First-principles data

IrPdSi2 (space group Pmn21, orthorhombic) by vdW-DF → computed electronic band gap 0.00 eV
Mg2V2O7 (space group C2/m) by evGW0@r2SCAN (remark: doubtful: the cells may differ in a second way, such as a distortion that only some of them made, so their differences needn't come from the stated change) → computed electronic band gap 5.04 eV
InAlAsSb (space group Pmm2, orthorhombic), under 1 GPa pressure by M06-SX → computed electronic band gap 0.96 eV
Y2IrSi (space group Amm2), +1% uniaxial strain along [001] by HSE06 → computed electronic band gap 0.00 eV
In2GaBBi2Sb2 (space group Pmm2, orthorhombic) by r2SCAN → computed electronic band gap 0.00 eV
SrClBr (space group R-3m, rhombohedral) by DD-RSH-CAM → computed electronic band gap 7.54 eV
Au2Al2S3Se (space group C2, monoclinic) by PBEsol → computed electronic band gap 1.59 eV
Mg2CdO3 (space group Immm) by HSE06 → computed electronic band gap 1.61 eV
Mg2Zn3CdSe4Te2 (space group P1, triclinic) by HSE06 → computed electronic band gap 2.31 eV
NaBiS2 (space group R-3m), on the lattice of NaDyS2 by LDA+U → computed electronic band gap 1.44 eV; vs measured: NaBiS2 (alloy, Fm-3m): band gap 1.4 eV (nanostructure, optical absorption)
CdHgSTe (space group R3m, rhombohedral), biaxial ε_∥ = -3.6%, (10-10) plane by TM → computed electronic band gap 0.00 eV
V2MoCu (space group P4/nmm) by HSE06 → computed electronic band gap 0.00 eV
RuRhGa2 (space group P4/mmm, tetragonal), using the RuRhAl2 cell parameters by HSE12s → computed electronic band gap 0.00 eV
Zn3Ga (space group I4/mmm, tetragonal) by MS2 → computed electronic band gap 0.00 eV
GaAl3P2Sb2 (space group P-4m2, tetragonal) by HSE06 → computed electronic band gap 1.39 eV
SnZnS2 (space group R3m, rhombohedral) by HSE06 → computed electronic band gap 1.60 eV